First-principles data

Within PET-OMat-S (machine-learned potential), In4GaP3Sb2 (space group Imm2) is found to have a compression modulus of 49 GPa. Within PBEsol+U, Cu2Se (space group P4_32_12) (at the lattice parameters of Cu2S) is found to have a computed minimum direct band gap of 1.007 eV. Experimentally, unstrained Cu2Se (fluorite, Fm-3m) has a band gap of 1.2 eV (300 K, direct, uncertain). Within HSE03+SOC, Ni2LuSi2 (space group I4/mmm) (under uniaxial strain of +1% in the [100] direction) is found to have a computed band-gap energy of 0.0 eV. kesterite Cu2ZnSnSe4 (space group I-4) (+1% biaxial strain in the (100) plane, other dimensions held) was studied in PBEsol (remark: without LO-TO splitting), where its highest phonon wavenumber at q = 0 (without LO–TO splitting) equals 215 cm-1. Experiment gives unstrained Cu2ZnSnSe4 (I-4) a highest zone-centre phonon of 236 cm⁻¹ (powder, Raman).